Calculations on tetragonal barium dicarbide with r²SCAN+D4 yield a computed direct band gap of 2.61 eV.
Calculations on EuAuSb (P6₃/mmc, no. 194) with LDA yield a magnetic moment per atom of 2.33 μB/atom. As measured, it has a saturation moment per atom of 2.273 μB (single crystal, in a saturating field, in the basal plane, Isothermal magnetization at 2 K).
With LDA, we obtain for Cs₅P₅Se₁₂ (P-4, no. 81) an atomic volume of 30.3 Å3/atom. In experiments on it, the volume is 33.46 Å³/atom (292 K, diffraction).
Calculations on gallium(III) antimonide-I with r²SCAN0 (remark: without LO-TO splitting) yield a maximum zone-center phonon frequency (no LO-TO splitting) of 233 cm^-1. Measurements on GaSb (F-43m) find a highest zone-centre phonon of 225.6 cm⁻¹ (zinc blende, Raman scattering).
With r²SCAN+rVV10, we obtain for gamma-trigermanium tetranitride (Fd-3m, no. 227) an a-axis length of 8.201 Å. Measurements on it find a = 8.213 Å (γ, spinel).
Calculations on eitelite Na₂Mg(CO₃)₂ with PBEsol, Reuss's bound, as under hydrostatic pressure yield a B0 of 66 GPa. Measurements on it find a bulk modulus of 71.1 GPa (single crystal, synchrotron single-crystal XRD in a diamond-anvil cell to 13.7 GPa).
With r²SCAN0, we obtain for CsCl-type caesium auride a formation enthalpy of -0.35 eV per atom.
With r²SCAN, we obtain for Os (P63/mmc) a B0 of 431 GPa. Experiment gives it a bulk modulus of 412 GPa.
Calculations on sphalerite-type copper monofluoride with PBE yield a formation enthalpy of -0.77 eV per atom.
Calculations on rock-salt europium monotelluride (Fm-3m, no. 225) with HSEsol yield a computed direct band gap of 1.60 eV.
With B3LYP, we obtain for A15 Cr₃Ga an atomic volume of 15.8 Å3/atom. In the lab, it shows a volume of 12.58 Å³/atom (diffraction).
With MS2, we obtain for Ca3Cr2Si3O12 (Ia-3d) a B0 of 159 GPa. Experiment gives it a bulk modulus of 155 GPa (uvarovite, powder, 298 K, Birch fit with B' fixed at 5, high-pressure X-ray diffraction).
Calculations on black orthorhombic caesium lead triiodide (structure from r2SCAN with the rVV10 vdW correction) with an optimally tuned hybrid with spin-orbit coupling yield a computed direct band gap of 1.85 eV.
Calculations on TlTiO(PO4) (Pna21) with r²SCAN+D4 yield an a-axis length of 13.029 Å, a lattice parameter b of 6.568 Å and a cell length c of 10.494 Å. Measurements on it find a = 12.906, b = 6.468, c = 10.519 Å (293 K, diffraction, on the paper's own axes).
With revPBE, we obtain for B3 aluminium arsenide an atomic volume of 23.9 Å3/atom. Experiment gives it a volume of 22.67 Å³/atom (diffraction).
With PBE0, we obtain for cesium vanadium trioxide (Pbcm, no. 57) (geometry optimized with r2SCAN) (remark: it relaxed far from the starting structure) a computed direct band gap of 5.52 eV.